Benchmark for CdC6O4N10H8 (C2/c)

Volume. Experiment gives 10.58 Å³/atom (193 K, diffraction). Calculations give 10.17 Å³/atom with r2SCAN+rVV10.